First-principles data

| Formula | Symmetry | Case | Method | Remark | Result | experiment |
|---|---|---|---|---|---|---|
| Zn2SeTe | P3m1 | - | rSCAN | - | theoretical lowest direct bandgap 1.038 eV | ZnSe0.5Te0.5 (alloy, F-43m): band gap 2.3 eV |
| TiZrHf3N5 | Imm2, no. 44 | - | PBE | - | density of states within about 0.2 eV of the Fermi energy 0.348 states/eV per atom | - |
| GeSi9C2 | Cm, no. 8 | under biaxial strain of -1.5% in the (010) plane | PET-OMAD-S (machine-learned potential) | - | E_strained − E_unstrained 5.123 meV atom⁻¹; average in-plane stress (σxx + σyy)/2 (tensile > 0) -3.434 GPa | - |
| NbTaSrLi2O7 | I4mm, no. 107 | uniaxial strain ∥ [001]: -3% | PBEsol | - | unit-cell parameter a 3.965 Å; c-axis lattice parameter 17.54 Å; ρ_calc 5.871 g cm⁻³; average nearest-neighbor distance 2.023 Å; shortest center-to-vertex distance in the Li coordination polyhedron 2.034 Å; maximum first-shell bond length around lithium 2.034 Å | - |
| Ag3AsSe4 | I-42m, no. 121 | - | PET-OMat-S (machine-learned potential) | - | elastic stiffness constant C44 17.40 GPa | - |
| MoNb3O8 | Cmmm, no. 65 | - | PET-OMat-S (machine-learned potential) | - | lowest optical phonon frequency at Γ (imaginary shown as negative) 88.29 cm-1 | - |
| CoRh | P3m1, no. 156 | - | PBEsol | - | magnetic moment per atom 0.85 Bohr magnetons per atom | - |
| Ti3Hf2CN4 | R3m, no. 160 | - | PBE | - | V/N 10.6 Å^3/atom | - |
| Mo4S7Se | P3m1, no. 156 | - | PBE+D3(BJ) | - | harmonic average of the effective mass of holes over crystal directions 0.958 m_0 | - |
| GaInBa2O4F2 | I4/mmm, no. 139 | - | HSE06 | - | theoretical lowest direct bandgap 3.313 eV | - |
| Co2AgLiO4 | P6_3/mmc, no. 194 | - | PBE+U | - | formation energy from the elements -1.30 eV atom⁻¹ | - |
| W2SSe3 | P-6m2 | P-6m2 order with 20% unlike pairs | PBE+D3(BJ) | - | E − E(P3m1 ordering) 0.989 meV atom⁻¹ | - |
| Ag2Cu2Al | Immm | - | PBE | - | formation energy from the elements 0.01 eV atom⁻¹ | - |
| PtRbCsI6 | F-43m, no. 216 | - | PBE | - | compression modulus 9 GPa | - |
| WS2 | P6_3/mmc, no. 194 | uniaxial strain ∥ [11-20]: +2%, transverse dimensions constant | LDA | without LO-TO splitting | top zone-centre optical mode 438 cm-1 | WS2 (P63/mmc): highest zone-centre phonon 438 cm⁻¹ (at 300 K, by infrared reflectance, on a pressed pellet) |
| TaSi3C2Ge2 | P3m1, no. 156 | - | PBEsol | - | V/N 14.2 Å^3/atom | - |
| Mn2ZnSe4 | Fd-3m, no. 227 | - | PBE | - | formation energy from the elements -0.50 eV atom⁻¹ | - |
| CeBaNaAsO6 | F-43m, no. 216 | - | PBEsol | - | formation energy from the elements -2.36 eV atom⁻¹ | - |
| AlNiY3S7 | P6_3, no. 173 | biaxially strained by +2% in the (0001) plane, cell otherwise fixed | PBE | not the ground state | average nearest-neighbor distance 2.447 Å | - |
| RbO3Cl | R3m | +1.6% uniaxial strain along [1-100] | PBE | - | E_strained − E_unstrained 0.314 meV atom⁻¹; axial stress under uniaxial loading (tensile positive) 0.301 GPa | - |
| Zn5Ni4Pt | C2/m, no. 12 | uniaxial strain ∥ [100]: -1.5% | PBEsol | - | unit-cell parameter a 7.544 Å; b lattice parameter 3.838 Å; c-axis lattice parameter 8.375 Å; ρ_calc 10.45 g cm⁻³; average nearest-neighbor distance 2.472 Å; shortest center-to-vertex distance in the Ni coordination polyhedron 2.446 Å | - |
| Zr2HF | P-4m2, no. 115 | at 6 GPa | r2SCAN | - | density of states within about 0.2 eV of the Fermi energy 0.407 states/eV per atom; Fermi-surface average of vF 3.560 10⁵ m/s | - |
| rock-salt KBr | Fm-3m, no. 225 | at 1 GPa | PBE+D3 | - | V/N 35.4 Å^3/atom | KBr (Fm-3m) at ambient pressure: volume 35.94 Å³/atom (diffraction) |
| ZnSnO2 | P4mm, no. 99 | - | r2SCAN+rVV10 | - | effective mass of electrons 0.52 m_0 | - |
| ZnCdSi | P-6m2, no. 187 | - | PET-MAD-S 1.6 (machine-learned potential) | - | formation energy from the elements 0.30 eV atom⁻¹ | - |
| HgSnSe2 | Cm, no. 8 | - | HSE06 | - | theoretical lowest direct bandgap 0.850 eV | - |
| Ge2BiSbTe5 | R3m | - | LDA | doubtful: the gap is so narrow that the bands may be inverted | effective mass of electrons 0.17 m_0 | - |
| Fe2Mn | Fmmm, no. 69 | under biaxial strain of -0.8% in the (010) plane | MEAM (force field) | - | E_strained − E_unstrained 1.434 meV atom⁻¹; average in-plane stress (σxx + σyy)/2 (tensile > 0) -2.453 GPa | - |
| TiPt3Se8 | C2/m | +1.2% biaxial strain in the (100) plane | rev-vdW-DF2 | - | V/N 21.4 Å^3/atom | - |
| GaAlP2 | P3m1 | +1.5% uniaxial strain along [11-20], other dimensions held | PBE | - | lowest optical phonon frequency at Γ (imaginary shown as negative) 68.94 cm-1; mean electronic dielectric constant ε∞ 9.326; direction-averaged n(0) 3.054 | - |
| ZnPbNCl | P3m1, no. 156 | under biaxial strain of -3% in the (0001) plane | rev-vdW-DF2 | - | V/N 21.7 Å^3/atom | - |
| Sn2Si6C7Ge | P3m1, no. 156 | under biaxial strain of -2% in the (0001) plane | PET-MAD-S 1.6 (machine-learned potential) | - | V/N 12.5 Å^3/atom | - |